Benchmark for chalcopyrite AgAlTe2

### Melting point
| source | value | notes |
|---|---|---|
| r2SCAN | 992.7 K | calculated |
| measured | 1000 K | chalcopyrite |
| measured | 1002 K | - |

### Lattice constant a
| source | value | notes |
|---|---|---|
| rev-vdW-DF2 | 6.365 Å | calculated |
| r2SCAN+D4 | 6.348 Å | calculated |
| vdW-DF3-opt2 | 6.353 Å | calculated |
| B3LYP | 6.5 Å | calculated |
| vdW-DF2 | 6.627 Å | calculated |
| RPBE | 6.513 Å | calculated |
| PBE | 6.409 Å | calculated |
| LDA | 6.206 Å | calculated |
| r2SCAN | 6.375 Å | calculated |
| HSE06 | 6.384 Å | calculated |
| PBEsol | 6.284 Å | calculated |
| LAK | 6.528 Å | calculated |
| SCAN | 6.332 Å | calculated |
| PBE0 | 6.382 Å | calculated |
| measured | 6.309 Å | chalcopyrite, 298 K |
| measured | 6.29 Å | experiment |